DFT results

PBEsol run on CoCu (space group P-6m2), (11-20) surface, 7.4 Å film finished: workfunction = 4.50 eV
r2SCAN run on WNbSi4, slab model of the (100) surface, ~8 Å thick ({001} of the parent tetragonal lattice), outermost Si replaced by As finished: workfunction = 4.81 eV
PBE run on MoReNi4 (space group C2/m), (100) surface, 11.5 Å film finished: workfunction = 5.11 eV
PBEsol run on WGeSi, slab model of the (100) surface, ~8 Å thick finished: workfunction = 4.91 eV
r2SCAN run on RuCoNi (space group P3m1), (11-20) surface, 6.4 Å film (remark: doubtful) finished: workfunction = 4.46 eV
r2SCAN+rVV10 run on HfTiN2 (space group P4/mmm), (110) surface, 8.7 Å film finished: workfunction = 2.16 eV
rev-vdW-DF2 run on CsCl-type CoHf, (110)-oriented surface, 11.0 Å thick (remark: not the ground state) finished: workfunction = 4.17 eV
r2SCAN run on BiSbTe3, lead atom occupying an antimony lattice site in a sheet, in-plane strain εxx = εyy = +3%, 25% Pb (remark: doubtful) finished: workfunction = 5.42 eV
PBE run on W2MoSi6 (space group Immm), (001) surface, 9.7 Å film finished: workfunction = 4.89 eV
PBE run on Ru2PAs (space group Pmn2_1, #31), (100)-oriented surface, 9.6 Å thick finished: workfunction = 4.90 eV
optB88-vdW run on C49 TiSi2 (space group Cmcm, #63), (100)-oriented surface, 5.3 Å thick finished: workfunction = 4.51 eV; vs expt.: TiSi2 (Fddd): work function 3.95 eV
PBEsol run on Sn2CuAu (space group Imm2, #44), (010)-oriented surface, 5.2 Å thick finished: workfunction = 4.44 eV
revPBE run on Si2CGe (space group R3m, #160), (11-20)-oriented surface, 6.7 Å thick finished: workfunction = 4.31 eV
r2SCAN+rVV10 run on CdO (space group Fm-3m), (110) surface, 5.0 Å film finished: workfunction = 4.91 eV
PBE run on Cu3Mn2 (space group C2/m, #12), (100)-oriented surface, 3.7 Å thick finished: workfunction = 3.83 eV
PBEsol run on Mo2WSi6 (space group C222, #21), (001)-oriented surface, 19.7 Å thick finished: workfunction = 4.27 eV
LDA run on NiNbSi (space group F-43m, #216), (110)-oriented surface, 5.9 Å thick finished: workfunction = 4.78 eV
PBEsol run on YLiSi (space group P-62m), (10-10) surface, 12.0 Å film finished: workfunction = 2.95 eV
PBE run on Ru2GeSi (space group P4/mmm), (110) surface, 6.3 Å film finished: workfunction = 4.79 eV
LDA run on NiAs-type SnCu (space group P63/mmc), (10-10) surface, 3.6 Å film (remark: doubtful) finished: workfunction = 4.43 eV
PBEsol run on VScSi4 (space group F222, #22), (110)-oriented surface, 8.3 Å thick finished: workfunction = 3.91 eV
PW91 run on Mo, (110)-oriented surface, 6.7 Å thick finished: workfunction = 4.72 eV; vs expt.: work function 4.95 eV ((110) face)
r2SCAN run on low-temperature Ir2LaSi2, (100)-oriented surface, 6.2 Å thick finished: workfunction = 4.18 eV
PBEsol run on CdAg (space group P-6m2, #187), (11-20)-oriented surface, 10.5 Å thick finished: workfunction = 4.26 eV